DFT results

When Hf4ZnGa11 (P4mm) is calculated with r²SCAN, the ρ is 9.64 g/cm^3, the energy above the convex hull of competing phases is 12 meV per atom, the crystal binding energy relative to isolated atoms is 4.06 eV atom⁻¹ and the Fermi-level density of states is 0.21 per eV per atom.
When Mg2AgIn (#123) is calculated with r²SCAN, the ρ is 5.56 g/cm^3, the energy above the convex hull of competing phases is 16 meV per atom, the crystal binding energy relative to isolated atoms is 2.33 eV atom⁻¹ and the Fermi-level density of states is 0.31 per eV per atom.
When Ag2CdSiSeS3 (#1) is calculated with TASK, the calculated E_g^dir − E_g (TASK) is 0.23 eV.
When CuGeAsTe (R3m) is calculated with r2SCANh, the atomic volume is 24.3 Å³ per atom.
When an interstitial phosphorus atom in ordered Cd0.875Zn0.125Te (#216) is calculated with the study of a defect (r2SCAN+rVV10, against HSE06's band edges), the ΔH_f of the defect at E_F = E_VBM + E_g/2 in its most favorable growth limit is 2.34 eV and the interstitial E_f at E_F = E_g/2 (elemental chemical potential) is 2.34 eV.
When an interstitial hydrogen atom in Nb3B2 (#127) is calculated with r²SCAN, the binding energy for single-H insertion is -0.04 eV, the relaxation volume of one H interstitial is 2.6 Å^3 and the change in total magnetic moment of the cell on adding one H atom is 0.00 μ_B.
When Mn3SnC (#221) is calculated with r²SCAN, the ρ is 7.17 g/cm^3, the energy above the convex hull of competing phases is -27 meV per atom, the crystal binding energy relative to isolated atoms is 4.21 eV atom⁻¹ and the Fermi-level density of states is 0.77 per eV per atom.
We ran r²SCAN on CsErFeSe3 (Cmcm) and found that its ΔE_f is -1.48 eV atom⁻¹.
When a magnesium substitutional on rhodium in RhSe2Cl7 (#14) is calculated with the study of a defect (r2SCAN+rVV10, against HSE06's band edges), the ΔH_f of the defect at E_F = E_VBM + E_g/2 in its most favorable growth limit is 1.72 eV.
When Sr2CaPd3O6 (Fmmm) is calculated with G0W0 from r2SCAN, the lowest direct E_g^QP (G0W0 from r2SCAN) is 2.97 eV and the G₀W₀/r²SCAN gap difference E_g(direct) − E_g(fundamental) is 0.12 eV.
We ran r2SCAN+rVV10 on MnNi7 (#225) and found that its atomic volume is 10.7 Å³ per atom.
When a (001) slab of příbramite (copper antimony diselenide) is calculated with r2SCAN+rVV10, the VBM depth below vacuum is 5.40 eV. In experiments on CuSbSe2 (Pnma), the ionisation energy is 4.88 eV (hydrazine solution-processed film).
When a (110)-oriented Rb2HgF4 surface (#139) is calculated with r²SCAN, the E_surf is 0.25 J m-2.
When a (100)-oriented Mn6AlGe surface (#123) is calculated with r²SCAN, the E_surf is 1.69 J m-2.
We ran Boltzmann equation in r2SCAN+rVV10 on Ni2InSbO6 (R3) (temperature: 300) and found that its average phonon broadening relative to mode frequency at room temperature from the BTE with the r2SCAN functional is 1.31 % and its ratio of coherence conductivity κ_c to total lattice thermal conductivity κ_L at room temperature (BTE with the r2SCAN functional) is 1.42 %.
We ran r²SCAN on Fe3Sn (#221) and found that its maximum local magnetic moment is 2.81 μ_B, its spontaneous magnetization is 1.65 T and its absolute spin polarisation at the Fermi level is 14 %. Experimentally, Fe3Sn (P63/mmc) has an ordered moment of 2.27 μB (single crystal, for Fe, 2 K, SQUID saturation magnetisation per Fe) and a saturation magnetisation of 1.48 T (300 K).
When RuAsTe (#14) is calculated with r2SCANh, the atomic volume is 19.7 Å³ per atom.
We ran r²SCAN on Nb3Si2 (P4/mbm) and found that its magnetic moment per atom is 0.00 μB per atom.
When HfSnO4 (#65) is calculated with HSE06, the calculated band gap is 4.17 eV.
When MgBeSn2As4 (#82) is calculated with an optimally tuned hybrid (PBE-based, with a spin-orbit correction), the calculated optimally tuned hybrid-functional separation between the lowest direct gap and the fundamental gap is 0.00 eV.
When half-Heusler LiMgSb is calculated with r²SCAN, the magnetic moment per atom is 0.00 μB per atom.
When KInO2 (#166) (start: r²SCAN) is calculated with G0W0 from r2SCAN, the lowest direct E_g^QP (G0W0 from r2SCAN) is 4.37 eV and the G₀W₀/r²SCAN gap difference E_g(direct) − E_g(fundamental) is 0.13 eV.
When Ag8Zn4MnSc3F28 (Pm) is calculated with r2SCANh, the ΔE_f is -2.61 eV atom⁻¹.
When the (110) surface of Ta3Ge (P42/n) is calculated with RPBE, the RPBE molecular adsorption energy of N2 is -0.85 eV.